First-principles data

| Crystal | Symmetry | System | measured | Method | Result |
|---|---|---|---|---|---|
| Zn4MgSrP4 | No. 10 | - | - | r²SCAN | density 4.35 g cm⁻³; cohesive energy 2.94 eV per atom |
| Rb2TeO4 | No. 227 | - | - | DD-r²SCANH with spin-orbit coupling | energy by which the lowest direct gap exceeds the band gap with the DD-r2SCANH functional 0.19 eV |
| pyrite FeS2 | Pa-3 | - | volume = 13.24 Å³/atom (diffraction) | r²SCAN | atomic volume 13.1 A^3/atom |
| ThRaO3 | No. 127 | - | - | r²SCAN | formation energy from the elements -3.55 eV per atom |
| Ta3HfN6 | No. 12 | wavelength: 633, thickness: 10 | - | PBE, for the best-conducting or the mean polarisation | first plasmon energy E_p (best-conducting or mean polarisation) 1.31 eV |
| Mg(BF4)F | C2/c | - | - | HSE06, on the structure from r²SCAN+rVV10 | HSE06 electronic dielectric constant 1.81 |
| RhKTe2 | No. 166 | - | - | r²SCAN+rVV10 | formation energy from the elements -0.73 eV per atom |
| Zn(SeCN)2 | I-4 | - | - | DD-RSH-CAM with spin-orbit coupling | calculated difference between the lowest direct and fundamental band gaps (E_dir − E_g) in DD-RSH-CAM 0.30 eV |
| Al3Ti | No. 139 | - | Al3Ti (phase not stated): resistivity = 16.5 μΩ cm (fused sample) | r²SCAN | electrical resistivity at 300 K 13.8 μΩ cm |
| WB2Se3S | No. 156 | - | - | a model fitted to full electron-phonon transport (PBEsol, on bands fitted to HSE06's) | maximum p-type power factor (direction-averaged, from a model fitted to full matrix elements) 19 μW/(cm K²) |
| BiThO3(IO3) | P21/c | - | - | r²SCAN | high-frequency dielectric constant 5.04 |
| BiTlSe2 | No. 160 | - | - | HSE06 | calculated bandgap 0.66 eV |